Calculated properties

* AlGa₃BP₅ in #160, -2.25% uniaxial strain along [11-20]: DFT (PBEsol) computed band-gap energy 0.66 eV
* K2NaBi in F-43m: HSE06 hybrid DFT computed band-gap energy 0.52 eV
* Ga₃As₂Sb in #8: HSE12 computed band-gap energy 0.65 eV
* HgGeSb₂ in #166: DFT-LDA computed band-gap energy 0.00 eV
* PbF₄ in #139, +1.5% biaxial strain in the (001) plane: HSE06@PBE computed band-gap energy 3.67 eV
* TiW2NbC2 in Pm: HISS computed band-gap energy 0.00 eV
* ordered CdI₁.₅Cl₁.₅ in #5, +3% biaxial strain in the (001) plane, other dimensions held: sX-LDA computed band-gap energy 2.98 eV
* L12 Pd3Sn in Pm-3m, +1.5% biaxial strain in the (111) plane: HSE06 hybrid DFT computed band-gap energy 0.00 eV
* HfSb₂ in #139: LAK computed band-gap energy 0.00 eV
* hexagonal RuZrP: DFT (PBEsol) computed band-gap energy 0.00 eV; vs measured: band gap = 0 eV (a metal, no gap)
* Al₂Ga₂InP₅ in #119: HSE06 hybrid DFT computed band-gap energy 2.05 eV
* Cr2MoVN4 in P3m1, +0.8% biaxial strain in the (0001) plane: HSE06 hybrid DFT computed band-gap energy 0.00 eV